With MACE-MPA-0 (machine-learned potential), we obtain for TiVB2 (P4/mmm) a stiffness matrix element C44 of 97.39 GPa, a polycrystalline Poisson's ratio ν (Hill average) of 0.249, a polycrystalline longitudinal elastic wave velocity vl of 9.561 km/s, a shear sound speed (polycrystalline) of 5.527 km/s and a θD from the mean sound velocity of 830.0 K.

With GFN1-xTB (tight binding), we obtain for C (Fd-3m) a cell volume per atom of 5.6 Å^3/atom. As measured, it has a volume of 5.67 Å³/atom (293 K, diffraction).

Calculations on Si with MEAM (force field) yield a cell volume per atom of 20.0 Å^3/atom. As measured, it has a volume of 20.02 Å³/atom (diffraction).

Calculations on NiCuAl2 (P4/mmm) with DFT-PBEsol (remark: without LO-TO splitting) yield a highest Γ-point phonon frequency of 360 cm⁻¹.

With DFT (LDA), we obtain for hexagonal YLuCo6B4 (No. 191) a density of electronic states g(E) within roughly 0.4 eV on either side of the Fermi level of 0.616 states/eV per atom and a ΔH_mix relative to YCo3B2 (P6/mmm) and LuCo3B2 (P6/mmm) of 1.057 meV/atom.

Calculations on tetragonal ordered AgBr0.5Cl0.5 (No. 123) with revPBE (remark: doubtful: it includes the strain energy of another functional's geometry) yield a ΔH_mix relative to AgCl (Fm-3m) and AgBr (Fm-3m) of 2.645 meV/atom.

Calculations on trigonal BaAlGeH (No. 156) with DFT-PBEsol (remark: doubtful) yield a hole effective mass (harmonic mean over directions) of 0.546 m0.

With PBE+D4, we obtain for 2H-SiC (No. 186) ((11-20)-plane biaxial strain: +1.6%) a cell volume per atom of 10.6 Å^3/atom. Experiment gives unstrained SiC (P63mc) a volume of 10.34 Å³/atom (diffraction).